Task: estimate the DFT (r2SCAN) result for LiTaO2 in R3m.
Answer: volume 9.6 Å³ per atom

Task: estimate the hybrid DFT (HSE06) result for RaLa2Sc2O7 in P42/mnm.
Answer: volume 14.7 Å³ per atom

Q: What does DFT (r2SCAN) give for Er2Tc3Os in P63/mmc?
A: The volume is 17.8 Å³ per atom.

Q: What does DFT (r2SCAN) give for chalcopyrite AgGaSe2?
A: The volume is 24.9 Å³ per atom.
As measured, it has a volume of 24.42 Å³/atom (diffraction).

Q: What does hybrid DFT (HSE06) give for ZrSnO4 in Cmmm?
A: The volume is 12.4 Å³ per atom.

Task: estimate the DFT (r2SCAN) result for Ca5Ge3 in I4/mcm.
Answer: volume 27.3 Å³ per atom
Measurements on Ca5Ge3 (I4/mcm) find a volume of 27.69 Å³/atom (diffraction).

Task: estimate the DFT (r2SCAN) result for CrTiSe4 in P2/m.
Answer: volume 22.1 Å³ per atom

Q: What does DFT (r2SCAN) give for BaPdGe3 in I4mm?
A: The volume is 21.8 Å³ per atom.